DFT (LDA) gives Y2SeS2 in C2/c a formation energy referenced to the C2/c phases of Y₂Se₃ and Y₂S₃ of -4.003 meV per atom.
optB88-vdW gives MgSc4Zr in P4/mmm a heat of formation of 0.00 eV atom⁻¹.
DFT-PBEsol predicts that Cu₂MgGeTe₄ in I4̄2m has a heat of formation of -0.23 eV atom⁻¹.
hybrid DFT (HSE06) gives B2 potassium hydride a volume per atom of 19.5 Å3/atom. In experiments on KH (Fm-3m), the volume is 23.15 Å³/atom (diffraction).
DFT-PBEsol predicts that NaAgYInI₆ in R3 ((0001)-plane biaxial strain: -1%) has an energy difference ΔE with respect to the unstrained lattice of 0.441 meV per atom and an average in-plane stress (tensile positive) of -0.186 GPa.
hybrid DFT (HSE06) gives Al₅N₃O₃ in Pmm2 a calculated bandgap energy of 5.04 eV.
DFT (r2SCAN) gives AgZn₂Al in I4̄m2 a density of states within about 0.2 eV of the Fermi energy of 0.294 states/eV per atom, a Fermi velocity averaged over the Fermi surface of 12.05 10⁵ m/s, a ħω_p (directional average) of 9.071 eV, a Drude plasma frequency for light polarized in the basal plane of 9.425 eV, a Drude plasma energy ħω_p along the c axis of 8.316 eV and an orientationally averaged ρλ figure of merit of 7.911 10⁻¹⁶ Ω m².
hybrid DFT (HSE06) gives Cs₂SrSnTe₄ in I4̄2m (keeping the Rb₂SrSnTe₄ lattice) a softest optical mode frequency at q = 0 (negative if unstable) of 42.46 cm⁻¹.
r2SCAN-L gives MgCd₂HgSe₄ in P3m1 a reciprocal of the direction-averaged inverse hole effective mass of 0.220 mₑ.
PET-OMat-S (machine-learned potential) predicts that Zr₄Mo₄Al₃Ga in Amm2 has a volume per atom of 18.3 Å3/atom.
DFT (r2SCAN) gives Co₄CuAgAl₂ in Cmmm ((001)-plane biaxial strain: +1.5%) an out-of-plane strain ε⊥ for the (001) orientation of -1.233 %.
MS2 predicts that Cr₃B₄ in Immm has a density of states within about 0.2 eV of the Fermi energy of 0.575 states/eV per atom.